Computed values

According to PET-MAD-S 1.6 (machine-learned potential), Nb1 Ru4 Ta2 W1 (space group P4mm) (4 GPa) has an atomic volume of 15.3 A^3/atom. According to LDA, a 2D form of HfPtS<sub>2</sub>Se<sub>2</sub> (ε<sub>biax</sub> = +3.2% in plane) has an electron effective mass m* of 0.35 m0. At the TPSS level, Sc<sub>2</sub>CO (space group No. 166) (remark: doubtful) shows a DOS within ~0.2 eV of E<sub>F</sub> of 0.083 states/eV per atom. According to PBEsol, α-GeTe (space group R3m) (-0.8% biaxial strain in the (10-10) plane) has a lowest zone-center optical phonon frequency (negative if imaginary) of 65.62 1/cm. At the PBE level, Mg<sub>2</sub>InVO<sub>6</sub> (space group No. 9) (+3% biaxial strain parallel to (001), zero out-of-plane strain) shows a strain energy E<sub>s</sub> of 15.03 meV per atom and a ⟨σ<sub>∥</sub>⟩ (tension positive) of 6.418 GPa. According to PBEsol, PtNi<sub>2</sub>Si<sub>6</sub> (space group No. 139) (at a pressure of 4.5 GPa) has a calculated band gap E<sub>g</sub> of 0.00 eV. At the PBEsol level, VTiCN (space group No. 123) (+1% uniaxial deformation along [001]) (remark: doubtful) shows a strain energy E<sub>s</sub> of 1.528 meV per atom. According to PET-OMat-S (machine-learned potential), Pb<sub>3</sub>Si<sub>3</sub>N<sub>8</sub> (space group No. 5) has an atomic volume of 13.4 A^3/atom. Experiment gives Ni3Fe (Pm-3m) an ordered moment of 2.97 μB (for Fe, neutron diffraction). At the PW91 level, Ni<sub>3</sub>Fe (space group No. 59) shows a DOS within ~0.2 eV of E<sub>F</sub> of 0.850 states/eV per atom, a spin polarisation near the Fermi level of -62.78 % and a largest on-site spin moment of 2.736 μ_B. According to LDA (VWN), SnZnO<sub>2</sub> (space group No. 99) (remark: doubtful) has an electron effective mass m* of 0.33 m0. At the HSE03 level, a 2D form of bismuth telluride iodide (ε<sub>biax</sub> = +1% in plane) shows a calculated direct gap E<sub>g</sub>,dir of 2.325 eV. According to rev-vdW-DF2, h-boron nitride (space group No. 194) (-1% biaxial strain parallel to (0001)) has a relative change in the (0001) interplanar spacing of -0.161 %. According to PET-MAD-S 1.6 (machine-learned potential), HfTiVN<sub>3</sub> (space group No. 156) (remark: without LO-TO splitting) has a highest optical phonon frequency at Γ of 589 1/cm. Measurements on unstrained SiC (3C, F-43m) find a smallest direct gap of 6.0 eV (298 K). At the HSE06 level, 6H-silicon carbide (+0.8% biaxial strain parallel to (0001)) shows a calculated direct gap E<sub>g</sub>,dir of 4.166 eV. At the optB88-vdW level, Ru2CoSn (space group P42/mmc) (remark: doubtful: it includes the strain energy of another functional's geometry) shows an energy relative to the ordered Fm-3m structure of 60.90 meV per atom. According to PET-OMat-S (machine-learned potential), IrNiGe2 (space group Pmn21) (+1% biaxial strain in the (001) plane) has a strain energy E<sub>s</sub> of 2.150 meV per atom and a ⟨σ<sub>∥</sub>⟩ (tension positive) of 2.254 GPa. In the lab, unstrained Ba2YInSe5 (Cmc21) shows a band gap of 2.31 eV (powder, diffuse reflectance). At the HSE06@PBE level, Ba2YInSe5 (space group Cmc21) (+1% biaxial strain in the (001) plane, other dimensions held) shows a calculated direct gap E<sub>g</sub>,dir of 1.973 eV. At the PBEsol level, Cd2SnS2Te (space group Imm2) shows a density of 6.325 g cm⁻³, a mean nearest-neighbour distance of 2.765 Å, an a-axis lattice constant of 4.050 Å, a lattice parameter b of 5.729 Å, a unit-cell parameter c of 12.11 Å and an average distance from the Cd site to its 6 nearest neighbors of 2.843 Å. According to PBE, MgCuGaAl<sub>3</sub>O<sub>8</sub> (space group No. 160) (remark: doubtful) has a DOS within ~0.4 eV of E<sub>F</sub> of 0.235 states/eV per atom and a spin polarisation near the Fermi level of -76.10 %. According to LDA, GeHf2N4 (space group Pm) (remark: doubtful) has a directionally averaged hole effective mass (harmonic mean) of 2.111 m0. At the PBE+U level, CaCoSn<sub>2</sub>O<sub>6</sub> (space group No. 15) shows a largest on-site spin moment of 2.730 μ_B. At the SCAN level, ordered Na<sub>0.5</sub>Li<sub>0.5</sub>Si (space group No. 44) (remark: doubtful: the gap is so narrow that the bands may be crossed or inverted) shows a calculated direct gap E<sub>g</sub>,dir of 0.300 eV. At the LDA level, Pt5ZnSi (space group P4/mmm) (remark: without LO-TO splitting) shows a highest optical phonon frequency at Γ of 393 1/cm. At the TPSS level, ordered Ge<sub>0.75</sub>Sn<sub>0.25</sub> (space group No. 156) shows a DOS within ~0.2 eV of E<sub>F</sub> of 0.170 states/eV per atom.